First-principles data

* hexagonal CdTe: MACE-MPA-0+D3(BJ) (machine-learned potential) (remark: without LO-TO splitting) highest Γ-point phonon frequency 142 cm^-1; vs experimental value: CdTe (F-43m): highest zone-centre phonon = 141 cm⁻¹ (Raman scattering)
* tetradymite-type Sb$_{2}$SeTe$_{2}$, (0001) biaxial strain, ε = +2%: LDA (remark: without LO-TO splitting) highest Γ-point phonon frequency 173 cm^-1; vs experimental value: unstrained Sb2SeTe2 (rhombohedral tetradymite-type, R-3m): highest zone-centre phonon = 168 cm⁻¹ (300 K, polarised micro-Raman)